Simulation summary

When rock-salt CaO (space group Fm-3m) (at 4 GPa) is calculated with HSE06 hybrid DFT, the mean atomic volume is 13.4 Å³ per atom. In experiments on CaO (Fm-3m) at ambient pressure, the volume is 13.91 Å³/atom (diffraction).
We ran HSE06 hybrid DFT on AlCdO4V (space group #74) and found that its calculated electronic band gap is 2.51 eV.
When Co3Cr (space group #221) is calculated with HSE06 hybrid DFT, the net magnetization is 1.37 μB per atom.
We ran BEEF-vdW on MgS4Tl2 (space group #166) (remark: without LO-TO splitting) and found that its highest optical phonon frequency at Γ is 335 1/cm.
When AgBaMg2Zn (space group #107) is calculated with PET-OMat-S (machine-learned potential), the bulk modulus B is 34 GPa.
When Pd6Ag2B (space group Fm-3m) is calculated with r2SCAN meta-GGA, the heat of formation is -0.20 eV/atom.
When BF4Ga (space group #121) is calculated with DFT (PBEsol), the heat of formation is -2.47 eV/atom.
When Al6PdSc2 (space group #164) is calculated with OFR2, the heat of formation is -0.50 eV/atom.
When HfTiAg (space group P4/nmm) is calculated with r2SCAN meta-GGA, the lowest optical phonon frequency at Γ (imaginary shown as negative) is 73.00 1/cm.
When Cd3S2Te (space group #186) is calculated with r2SCAN meta-GGA (remark: without LO-TO splitting), the highest optical phonon frequency at Γ is 289 1/cm.
When CaO2 (space group #15) is calculated with HSE06 hybrid DFT, the lattice parameter along the a axis is 6.726 angstrom, the b is 3.659 angstrom, the length of lattice vector c is 7.003 angstrom, the ρ is 3.134 g/cm^3, the mean nearest-neighbour (NN) spacing is 1.774 angstrom and the mean interatomic distance between calcium and its 8 nearest neighbouring atoms is 2.402 angstrom. As measured, CaO2 (I4/mmm) has a density of 3.23 g/cm³.
When Ca2Au2PAs (space group P3m1) (at 4 GPa) is calculated with DFT (PBEsol), the lattice parameter along the a axis is 4.274 angstrom, the length of lattice vector c is 7.509 angstrom, the ρ is 8.108 g/cm^3, the mean nearest-neighbour (NN) spacing is 2.659 angstrom and the mean distance d_avg of the 3 nearest atoms from the As site is 2.482 angstrom.
We ran DFT (PBEsol) on AgCl4Cu3 (space group #121) ((001) plane strained biaxially by -0.8%) (remark: without LO-TO splitting) and found that its highest optical phonon frequency at Γ is 253 1/cm.
When AlGaIn2P4 (space group #156) (pressure: 6 GPa) is calculated with PBEsol+SOC (remark: without LO-TO splitting), the highest optical phonon frequency at Γ is 469 1/cm.
When Br6HfHg (space group #148) (using the HgHfCl6 cell parameters) is calculated with DFT (PBEsol), the calculated electronic band gap is 1.56 eV.
When BaN2SrZn (space group #107) is calculated with SevenNet-l3i5 (machine-learned potential), the bulk modulus B is 50 GPa.
When CdSiSr2 (space group #38) (using the Sr2InSi cell parameters) is calculated with DFT-LDA, the D(E) averaged from about 0.2 eV below to about 0.2 eV above EF is 0.742 states/eV per atom and the mean carrier speed at the Fermi energy is 2.059 10⁵ m/s.
When AlGa2InSb4 (space group #121) is calculated with HSE06 hybrid DFT, the lowest optical phonon frequency at Γ (imaginary shown as negative) is 55.22 1/cm.
When MgPb2Se4Sn (space group #10) is calculated with r2SCAN meta-GGA, the ρ is 6.779 g/cm^3, the mean nearest-neighbour (NN) spacing is 2.920 angstrom, the lattice parameter along the a axis is 7.306 angstrom, the b is 4.214 angstrom, the length of lattice vector c is 7.357 angstrom and the conventional unit-cell parameter β is 109.2 °.
When BaInPtZn (space group #160) (uniaxial strain ∥ [0001]: -0.75%) is calculated with HSE12s+SOC, the D(E) averaged from about 0.2 eV below to about 0.2 eV above EF is 0.460 states/eV per atom and the mean carrier speed at the Fermi energy is 5.261 10⁵ m/s.
When FePt (space group P4/mmm) (on the lattice of TaPt) is calculated with HSE06 hybrid DFT, the D(E) averaged from about 0.2 eV below to about 0.2 eV above EF is 0.483 states/eV per atom, the spin polarisation of the electronic states near the Fermi level is -45.56 % and the maximum atom-resolved spin moment is 3.580 μ_B. Experiment gives FePt (P4/mmm) an ordered moment of 2.8 μB (for Fe, by neutron diffraction, on a bulk sample).
When Co4GeNb2Si3Ta2 (space group #121) is calculated with WC (remark: doubtful), the hole eff. mass (directional harmonic avg.) is 0.605 m_e.
We ran r2SCAN meta-GGA on AlAs4Ga2In (space group #38) (uniaxial strain ∥ [100]: -1%) and found that its strain-induced change in total energy is 0.818 meV/atom and its applied uniaxial stress (σ > 0 for tension) is -1.091 GPa.
We ran r2SCAN meta-GGA on TaPdCu4 (space group F-43m) and found that its mean atomic volume is 12.8 Å³ per atom.